[optPBE-vdW] BSiPN4 (R3, #146): heat of formation = -0.9 eV per atom
[GGA-PBEsol] ZrV (P4/nmm, #129): resistivity ρ at 300 K = 42 micro-ohm cm
[r²SCAN] CsLi2RhCl6 (R-3, #148) (remark: without LO-TO splitting): highest-frequency Γ mode without LO–TO splitting = 343 cm^-1
[WC] CaMgZnAl (F-43m, #216), at 6 GPa: electronic density of states near the Fermi level (within about 0.2 eV) = 0.287 states/eV per atom, average Fermi velocity = 9.342 10⁵ m/s
[PET-OMAD-S (machine-learned potential)] ordered Mg0.5Hg0.5S (Pmmn, #59): V/N = 19 Å^3/atom
[SevenNet-l3i5 (machine-learned potential)] AgAlS2 (P-4m2, #115): V/N = 22 Å^3/atom [experimental value: AgAlS2 (P3m1): volume 18.14 Å³/atom (diffraction)]
[AM05] Hf2W3CN4 (P3m1, #156) (remark: doubtful: it includes the strain energy of another functional's geometry): heat of formation = -0.9 eV per atom
[BEEF-vdW] B2PSb (R3m, #160) (remark: without LO-TO splitting): highest-frequency Γ mode without LO–TO splitting = 766 cm^-1
[HSE] Ca2AgPtIn4 (Amm2): heat of formation = -0.6 eV per atom
[GGA-PBEsol] ordered In0.75Al0.25Sb0.25P0.75 (Pmm2, #25) (remark: without LO-TO splitting): highest-frequency Γ mode without LO–TO splitting = 391 cm^-1
[HSEsol] gamma TiAl: V/N = 16 Å^3/atom
[PET-OMat-S (machine-learned potential)] BaSrZnN2 (I4mm, #107): lowest Γ-point phonon frequency excluding acoustic modes (imaginary reported as negative) = 74.50 cm^-1
[LDA] ordered GaSb0.2As0.8 (I-4, #82) (remark: without LO-TO splitting): highest-frequency Γ mode without LO–TO splitting = 268 cm^-1
[HSE] ordered SrSi1.5Ge0.5 (Pmm2, #25): calculated bandgap = 0.0 eV
[HISS] beta-Co2As2O7 (C2/m), at 15 GPa: magnetic moment = 0.5 Bohr magnetons per atom
[LDA+U] CuAlBr4 (I-4, #82): second-order elastic constant C33 = 31.54 GPa, second-order elastic constant C44 = 16.00 GPa, Voigt-Reuss-Hill Poisson ratio ν_VRH = 0.254, isotropic aggregate VP = 2.643 km/s, speed of sound (shear waves, polycrystal) = 1.517 km/s, elastic Debye temperature θD = 169.1 K